CuGaW2O8 (space group P2, #3), (010)-plane biaxial strain: +1.5% / DFT (PBE) / volume 11.3 Å³/atom
ScAlN2 (space group I41/amd, #141) / DFT-LDA / volume 9.7 Å³/atom
SrZn2 (space group Fd-3m, #227) / RPBE / volume 23.8 Å³/atom; vs lab value: SrZn2 (Imma): volume 24.28 Å³/atom (diffraction)
HfTi7Si8 (space group Pm, #6) / r2SCAN meta-GGA / volume 15.0 Å³/atom
CeCu2Ge2 (space group I4/mmm) / AM05 / volume 16.8 Å³/atom
InNaO (space group P4/mmm, #123), (001)-plane biaxial strain: +1% / DFT (PBEsol) / volume 16.9 Å³/atom
GaAlO3 (space group R3c), at 2.5 GPa / DFT (PBEsol) / volume 9.0 Å³/atom
ZrN (space group P63/mmc, #194), (11-20)-plane biaxial strain: -1% / SCAN / volume 11.9 Å³/atom; vs lab value: unstrained ZrN (Fm-3m): volume 11.99 Å³/atom (diffraction)